DFT results

rock-salt lead telluride; HSE06+D3; lattice constant a: 6.394 Å [experiment: a = 6.46 Å (cubic, 298 K)]
CeIr2 (Fd-3m); r2SCAN-L; lattice constant a: 7.633 Å [experiment: a = 7.581 Å (single crystal, single-crystal X-ray diffraction)]
iridarsenite (iridium diarsenide) (P2_1/c); optB86b-vdW; calculated least direct gap: 0.93 eV
Fe2Mo3O8 (P63mc); LDA (remark: in its own antiferromagnetic order); net magnetic moment: 0.00 μB per atom
CaMg2 (P6_3/mmc); BEEF-vdW; volume: 28.6 Å³ per atom [experiment: volume = 28.62 Å³/atom (diffraction)]
chalcopyrite copper aluminum diselenide; vdW-DF-cx; volume: 21.6 Å³ per atom [experiment: volume = 21.54 Å³/atom (diffraction)]
Gd2O3 (Ia-3); vdW-DF-cx; net magnetic moment: 0.00 μB per atom
tetragonal triuranium silicide; vdW-DF2; spin moment of U: 0.78 μB
magnesite (magnesium carbonate); PBE; lattice constant c: 15.226 Å [experiment: a = 4.633, c = 15.016 Å (magnesite)]
HoPt2 (Fd-3m); B3LYP; lattice constant a: 7.717 Å [experiment: a = 7.586 Å (diffraction)]
B1 lithium bromide; vdW-DF3-opt2; lattice constant a: 5.431 Å [experiment: a = 5.501 Å (300 K)]
perovskite dysprosium orthoferrite; r2SCANh (remark: 4f levels left out); calculated band gap: 3.06 eV [experiment: DyFeO3 (Pnma): band gap = 2.1 eV (nanostructure)]
forsterite (magnesium orthosilicate) (Pnma); PBE0; lattice constant a: 10.201 Å; lattice constant b: 5.977 Å; lattice constant c: 4.750 Å [experiment: a = 10.193, b = 5.977, c = 4.752 Å (296 K, diffraction, on the paper's own axes)]
beta-MnS (F-43m); LDA (remark: the same as without the splitting, since it is a metal in LDA); highest phonon at Γ with LO-TO splitting: 464 cm⁻¹
CsVO3 (Pbcm); r2SCAN; volume: 19.4 Å³ per atom [experiment: volume = 19.11 Å³/atom (diffraction)]
Nb4AlC3 (P6_3/mmc); vdW-DF-cx; bulk modulus: 227 GPa